{"formula": "half-Heusler HfNiSn", "xc": "LDA", "volume [A^3/atom]": 18.0, "experimental value": "volume 18.76 Å³/atom (diffraction)"}
{"formula": "zinc-blende BP", "sg": "F-43m", "xc": "LDA", "average electron effective mass [m_0]": 0.31, "experimental value": "electron mass 0.67 m_e (zincblende, 300 K)"}
{"formula": "6H-SiC", "sg": "P63mc", "case": "-1.5% uniaxial strain along [0001]", "xc": "GGA-PBEsol", "average electron effective mass [m_0]": 0.43, "experimental value": "unstrained SiC (6H, P63mc): electron mass 0.69 m_e"}
{"formula": "LaAuGe", "sg": "P6₃mc, no. 186", "xc": "GGA-PBE", "formation energy from the elements [eV/atom]": -0.90}
{"formula": "Pd₂ZrSi₂", "sg": "I4/mmm, no. 139", "xc": "r2SCAN+rVV10", "density of states N(E) averaged over approximately EF ± 0.2 eV [states/eV per atom]": 0.488}
{"formula": "In₂AlN₃", "sg": "P3̄m1, no. 164", "case": "+1.2% uniaxial strain along [0001]", "xc": "GLLB-SC", "remark": "doubtful", "mh* (harmonic average over directions) [m_0]": 0.740}
{"formula": "cubic LiI", "xc": "GGA-PBEsol", "ν_VRH": 0.229, "isotropic aggregate VP [km/s]": 3.140, "vt (polycrystal) [km/s]": 1.862, "Debye temperature ΘD from the average sound velocity [K]": 208.1, "experimental value": "Poisson's ratio 0.264 (single crystal, 300 K), longitudinal speed of sound 2.85 km/s (298 K), transverse speed of sound 1.608 km/s (isotropic speed), Debye temperature 177 K (NaCl structure, 298 K, from elastic constants, from room-temperature elastic constants)"}
{"formula": "α-quartz SiO2", "sg": "P3121", "case": "-2.4% biaxial strain in the (0001) plane", "xc": "BKS (force field)", "strain energy Es [meV per atom]": 4.442, "average in-plane stress (σxx + σyy)/2 (tensile > 0) [GPa]": -2.421}
{"formula": "VCd3", "sg": "I4/mmm", "xc": "WC", "net spin moment [μ_B/atom]": 0.81}
{"formula": "B11 ZrAg", "sg": "P4/nmm", "case": "+3.6% uniaxial strain along [110]", "xc": "PET-MAD-S 1.6 (machine-learned potential)", "volume [A^3/atom]": 20.4, "experimental value": "unstrained ZrAg (P4/nmm): volume 19.85 Å³/atom (diffraction)"}
{"formula": "C", "sg": "Fd3̄m, no. 227", "case": "+0.8% biaxial strain in the (001) plane", "xc": "GW (G0W0@PBE)", "theoretical min. direct gap [eV]": 7.152, "experimental value": "unstrained C (diamond, Fd-3m): smallest direct gap 7.4 eV (300 K)"}
{"formula": "β-W-type Nb₃In", "xc": "GGA-PBEsol", "density of states N(E) averaged over approximately EF ± 0.2 eV [states/eV per atom]": 1.557}
{"formula": "GaBP₂", "sg": "P3m1, no. 156", "xc": "GGA-PBEsol", "a-axis length [Å]": 3.488, "lattice constant c [Å]": 5.907, "mass density [g/cm³]": 3.801, "mean distance to the closest neighbouring atom [Å]": 2.074, "minimum first-shell distance around Ga [Å]": 2.246, "longest Ga–neighbour distance in the first coordination sphere [Å]": 2.332}
{"formula": "B2 CaPd", "xc": "optB88-vdW", "remark": "doubtful", "average Fermi velocity [10⁵ m/s]": 4.613}
{"formula": "Hf₂CN", "sg": "P4/mmm, no. 123", "xc": "rSCAN", "remark": "doubtful: it includes the strain energy of another functional's geometry", "mixing enthalpy with respect to Fm3̄m HfC and Fm3̄m HfN [meV per atom]": -75.88}
{"formula": "L12 AlCu₃", "sg": "Pm3̄m, no. 221", "xc": "GGA-PBE", "density of states N(E) averaged over approximately EF ± 0.4 eV [states/eV per atom]": 0.283}
{"formula": "InAuPdSn", "sg": "P3m1, no. 156", "xc": "SevenNet-0 (machine-learned potential)", "bulk modulus [GPa]": 79}
{"formula": "ScGaN₂", "sg": "Cm, no. 8", "xc": "GGA-PBEsol", "isotropic shear modulus μ (Hill approximation) [GPa]": 62.11, "Young's modulus (Voigt–Reuss–Hill average) [GPa]": 164.3, "highest Γ-point phonon frequency of the simulation cell [cm⁻¹]": 695.6, "ν_VRH": 0.323, "isotropic aggregate VP [km/s]": 7.044, "vt (polycrystal) [km/s]": 3.601}
{"formula": "gamma-MoC", "xc": "r²SCAN", "ab-plane ρ × λ [10⁻¹⁶ Ω m²]": 16.01, "c-axis resistivity scaling figure of merit (ρ0λ) [10⁻¹⁶ Ω m²]": 20.29}
{"formula": "MgAgAs-type LuAuSn", "xc": "WC", "volume [A^3/atom]": 23.6, "experimental value": "volume 23.58 Å³/atom (diffraction)"}
{"formula": "zincblende CdS", "sg": "F4̄3m, no. 216", "case": "+0.75% biaxial strain in the (110) plane", "xc": "Stillinger-Weber (force field)", "volume [A^3/atom]": 25.1, "experimental value": "unstrained CdS (F-43m): volume 24.81 Å³/atom (diffraction)"}
{"formula": "LiBeAs", "sg": "P4/nmm, no. 129", "xc": "PET-OMAD-S (machine-learned potential)", "isotropic shear modulus μ (Hill approximation) [GPa]": 35.60, "Young's modulus (Voigt–Reuss–Hill average) [GPa]": 87.48, "C11 [GPa]": 142.2, "C12 [GPa]": 18.67, "C13 [GPa]": 18.53, "C33 [GPa]": 95.57}
{"formula": "Heusler ZrCu₂Al", "xc": "GGA-PBEsol", "remark": "without LO-TO splitting", "highest optical phonon frequency at Γ [cm⁻¹]": 264}
{"formula": "rock-salt TiN", "sg": "Fm-3m", "case": "+1.2% uniaxial strain along [001]", "xc": "GGA-PBEsol", "density of states N(E) averaged over approximately EF ± 0.2 eV [states/eV per atom]": 0.406, "average Fermi velocity [10⁵ m/s]": 7.268, "direction-averaged Drude plasma frequency [eV]": 7.878, "ħω_p,ab [eV]": 7.911, "unscreened plasma frequency along c [eV]": 7.811, "product of resistivity and electron mean free path, averaged over directions [10⁻¹⁶ Ω m²]": 5.945, "experimental value": "unstrained TiN (Fm-3m): plasma energy 7 eV"}
{"formula": "LiAsF₆", "sg": "R3̄, no. 148", "xc": "GGA-PBEsol", "mass density [g/cm³]": 3.400, "mean distance to the closest neighbouring atom [Å]": 1.793, "lattice constant c [Å]": 13.14, "As-site bond length averaged over the 6 nearest neighbours [Å]": 1.759, "experimental value": "a = 5.016, c = 13.028 Å (powder XRD)"}
{"formula": "GaN", "xc": "GGA-PBEsol", "C44 [GPa]": 91.65, "ν_VRH": 0.260, "isotropic aggregate VP [km/s]": 7.368, "vt (polycrystal) [km/s]": 4.199, "Debye temperature ΘD from the average sound velocity [K]": 618.1, "experimental value": "C44 103 GPa (wurtzite), Poisson's ratio 0.255 (isotropic average of measured elastic constants), longitudinal speed of sound 8 km/s (wurtzite), transverse speed of sound 4.444 km/s (single crystal, average of measured single-crystal elastic constants), Debye temperature 600 K (wurtzite)"}
{"formula": "AlB2-type VB₂", "xc": "GGA-PBEsol", "density of states N(E) averaged over approximately EF ± 0.4 eV [states/eV per atom]": 0.388, "isotropic shear modulus μ (Hill approximation) [GPa]": 256.0, "Young's modulus (Voigt–Reuss–Hill average) [GPa]": 597.6, "C11 [GPa]": 711.7, "C12 [GPa]": 127.0, "C13 [GPa]": 132.7, "experimental value": "Young's modulus 510 GPa"}
{"formula": "LaB6", "sg": "Pm-3m", "case": "+3% uniaxial strain along [001]", "xc": "GGA-PBEsol", "volume [A^3/atom]": 10.3, "experimental value": "unstrained LaB6 (Pm-3m): volume 10.26 Å³/atom (diffraction)"}
{"formula": "ZnF₂", "sg": "P4₂/mnm, no. 136", "case": "on the lattice of MgF2", "xc": "LAK", "theoretical min. direct gap [eV]": 4.382, "experimental value": "unstrained ZnF2 (P42/mnm): band gap 7.0 eV"}
{"formula": "B19 WIr", "sg": "Pmma", "case": "+1.5% biaxial strain in the (001) plane", "xc": "GGA-PBEsol", "a-axis length [Å]": 4.508, "lattice constant b [Å]": 2.798, "lattice constant c [Å]": 4.764, "mass density [g/cm³]": 20.79, "mean distance to the closest neighbouring atom [Å]": 2.745, "minimum first-shell distance around W [Å]": 2.745, "experimental value": "WIr (Pmma): a = 4.452, b = 2.76, c = 4.811 Å (diffraction, on the paper's own axes)"}
{"formula": "InAlN₂", "sg": "R3m, no. 160", "xc": "revPBE+D3(BJ)", "volume [A^3/atom]": 12.8}
{"formula": "TiAl₃", "sg": "P4/mmm, no. 123", "xc": "MACE-MPA-0 (machine-learned potential)", "volume [A^3/atom]": 16.3}